First-principles data

Hg4BeTe5, thin (010)-oriented layer, with a thickness of about 9 Å, orientation given in the ordered crystal's own axes; DFT-HSE06; ionization potential 5.4 eV
TaTiScO6 (space group P42nm, #102), (100) face, d_slab = 9.4 Å; DFT-PBEsol; electron affinity 4.9 eV
lithium cadmium borate (space group P-1, #2), (110) face, d_slab = 8.8 Å; DFT-HSE06; calculated band gap 3.9 eV
strontium pyrotantalate (space group C2/m, #12), (110) face, d_slab = 16.7 Å; DFT-PBEsol; ionization potential 6.1 eV
L21 GaFe2Ti, neutral vacancy on the gallium sublattice (V_{Ga}), 32-atom simulation cell; r2SCAN+rVV10 (remark: doubtful); density of states within about 0.4 eV of the Fermi level 0.666 states/eV per atom; spin polarisation near the Fermi level -20.68 %; net spin moment of the cell 28.84 μB; largest spin moment on one atom 2.753 μB
AlAuTi (space group P63/mmc, #194); DFT-r2SCAN; volume 16 Å³/atom
C54 titanium disilicide (space group Fddd, #70), substitutional beryllium on the silicon site (Be_{Si}), 1 of 24 replaced; PET-OMat-S (machine-learned potential); substitution energy 1.0 eV
Al2MgB6, thin (10-10)-oriented layer, ~14 Å thick ({11-20} of the parent hexagonal lattice), outermost Al replaced by Sn; DFT-HSE06; work function 3.9 eV
ilmenite-type zinc metastannate, substitutional zirconium on the zinc site (Zr_{Zn}), 1 of 8 replaced; r2SCAN+rVV10; calculated widest gap near the Fermi level 1.603 eV; calculated gap between filled and empty levels 1.016 eV [expt.: undoped ZnSnO3 (R-3): optical gap 3.7 eV (at an unstated temperature, by optical absorption)]
Ta2Fe6B (space group Fm-3m), neutral Ta-on-Fe antisite, 36-atom cell; DFT-PBEsol; largest shift of a host atom 0.214 Å
MgZrZn2, (110) film, about 12 Å thick, with Ag for the outermost Mg; DFT-PBEsol; mean distance to the nearest neighbour 2.760 Å; height between the outermost atoms 9.513 Å; distance from a replaced site to the nearest atom of the rest of the film 2.705 Å
PtRhV2 (space group Cmmm, #65); DFT-HSE06; density of states within about 0.4 eV of the Fermi level 0.645 states/eV per atom
2H-tantalum diselenide (space group P63/mmc, #194), substitutional antimony on the selenium site (Sb_{Se}), x_Sb = 6.25%; MS0 (remark: doubtful: the cells may differ in a second way, such as a distortion that only some of them made, so their differences needn't come from the stated change); density of states within about 0.4 eV of the Fermi level 0.636 states/eV per atom
ZnK3F6 (space group I4/m, #87), substitutional barium on the potassium site (Ba_{K}) (8-fold site), 1 of 9 replaced; DFT-PBEsol; density of states within about 0.4 eV of the Fermi level 0.557 states/eV per atom
Ba2ZrSnO6 (space group Fm-3m), Se substituting for O, 1 in 24; DFT (LDA) (remark: doubtful: it includes the strain energy of another functional's geometry); substitution energy 6.1 eV
ordered Sn0.6Ge0.4 (space group Cm, #8), substitutional indium on the tin site (In_{Sn}) (site 6 of 6), 1 of 18 replaced; DFT-r2SCAN; density of states within about 0.4 eV of the Fermi level 0.426 states/eV per atom
barium nickelate (space group P63mc, #186), (11-20) face, d_slab = 5.6 Å; DFT-PBEsol; electron affinity 3.6 eV
Ni4TaZr (space group F-43m, #216); PBEsol+SOC; density of states within about 0.4 eV of the Fermi level 1.186 states/eV per atom
Sn3CuAu (space group P-1, #2), neutral vacancy on the tin sublattice (V_{Sn}) (5-fold site), 30-atom simulation cell; DFT-PBEsol; mean outward shift of the defect site's first shell of neighbours -0.012 Å; largest shift of a host atom 0.329 Å
GaGe2Bi (space group I-42d, #122), (110) face, d_slab = 4.2 Å; DFT-HSE06; density of states within about 0.2 eV of the Fermi level 0.219 states/eV per atom
InK2Cl3 (space group Immm, #71); DFT-PBEsol; volume 31 Å³/atom
indium(III) antimonide (space group P42/mnm, #136), (101) face, d_slab = 12.0 Å; GAM; electron affinity 3.9 eV [expt.: InSb (F-43m): electron affinity 4.59 eV]
Ni3Cs2S4 (space group Fmmm, #69), (110) face, d_slab = 10.1 Å; DFT-PBEsol; work function 3.6 eV
Mg6S5Se (space group C2/m, #12); r2SCAN+D3(BJ); calculated band gap 3.2 eV
CoNi3Cu3 (space group R3m); DFT-r2SCAN; magnetic moment 0.6 μB/atom
NbTi2CN2 (space group I4/mmm, #139), (001) face, d_slab = 12.8 Å; HSE12; work function 2.9 eV
hafnium triselenide (space group P21/m, #11); DFT-HSE06; calculated widest gap near the Fermi level 0.949 eV; calculated gap between filled and empty levels 0.949 eV [expt.: optical gap 1.02 eV (ZrSe3 type, diffuse reflectance spectroscopy)]
ordered Mg0.5Zn0.5GeP2 (space group I-4, #82); DFT-HSE06 (remark: doubtful); electron effective mass 0.23 m_e
CoRhSrAs2 (space group I-4m2, #119); HSE12; calculated band gap 0.0 eV
Ga3InAg3 (space group P63/mmc, #194), (0001) face, d_slab = 11.9 Å; DFT-PBEsol; work function 4.4 eV
ordered AuBr0.5I0.5 (space group P42cm, #101); r2SCAN+D3(BJ); formation energy -0.2 eV/atom
LiYI4 (space group P2/m), sheet, 1 layer; r2SCAN+D3(BJ); cleavage energy 0.2 J/m2